DFT results

Formula, Space group, Case, Functional, Average volume per atom [Å³ per atom], lab value
monoclinic cesium potassium vanadium fluoride (CsKVF₅), "C2/m, no. 12", -, PBE+U, 18, -
hexagonal titanium cobalt germanide (TiCo₆Ge₆), "P6/mmm, no. 191", -, MACE-MPA-0 (machine-learned potential), 13, -
tetragonal Ga₂AlPAs₂, "I4̄m2, no. 119", -, PET-MAD-S 1.6 (machine-learned potential), 22, -
NaNiVO4, Cmcm, -, PBE, 12, -
FePtB2, Amm2, -, PBEsol, 9, -
orthorhombic hafnium titanium nitride (HfTiN), "Cmmm, no. 65", -2% biaxial strain in the (010) plane, PET-OMat-S (machine-learned potential), 14, -
tetragonal yttrium lead tantalum oxide (YPb₂TaO₆), "P4/mmm, no. 123", at 8 GPa, PET-OMat-S (machine-learned potential), 14, -
B1 aluminum nitride, -, -2% biaxial strain in the (111) plane, MEAM (force field), 8, unstrained AlN (P63mc): volume 10.43 Å³/atom (diffraction)